## Nd3Mn20Ge6 (Fm-3m)
GGA-PBE results
lattice constant a: 12.00 Å

## HfTa3Si4 (Pmm2), at 7.5 GPa
GGA-PBE results
volume: 16 Å³/atom

## In2CTe (R3m)
WC results
computed band gap: 0.0 eV

## KMgHBr2 (Pmmm)
GW (G0W0 from PBE) results
computed smallest direct gap: 6.632 eV

## Zr3Si3N8 (P-6)
GGA-PBE results
hole mass (harmonic mean over directions): 3.748 m_e

## CsCl-type TiRh
r²SCAN results
volume: 15 Å³/atom
expt.: TiRh (P4/mmm): volume = 14.60 Å³/atom (diffraction)

## HfSiCSn (P3m1), on the lattice of GeSiCSn
GGA-PBEsol results
density of states at the Fermi level: 0.652 states/eV per atom

## Mo3W5N8 (C2/m), uniaxially strained by +1.2% along [001]
GGA-PBE results
density of states within about 0.4 eV of the Fermi level: 0.445 states/eV per atom
energy relative to the unstrained cell: 2.998 meV/atom
uniaxial stress, positive in tension: 8.207 GPa

## brannerite CdV2O6, +3% biaxial strain parallel to (010), zero out-of-plane strain
PET-OMat-S (machine-learned potential) results
energy relative to the unstrained cell: 7.328 meV/atom
mean in-plane stress, positive in tension: 2.087 GPa

## Al2PAs (R3m), uniaxially strained by -0.75% along [11-20]
GFN1-xTB (tight binding) results
volume: 21 Å³/atom

## HfNbO4 (I-4m2)
GGA-PBEsol results
elastic constant C33: 145.7 GPa
elastic constant C44: 20.65 GPa
Poisson's ratio (Hill average): 0.433
longitudinal speed of sound in a polycrystal: 5.413 km/s
transverse speed of sound in a polycrystal: 1.857 km/s
elastic Debye temperature: 264.2 K

## Pb2SeTe (Pm), (010) biaxial strain, ε = -1.5%
GGA-PBE results
remark: doubtful
energy relative to the unstrained cell: 3.220 meV/atom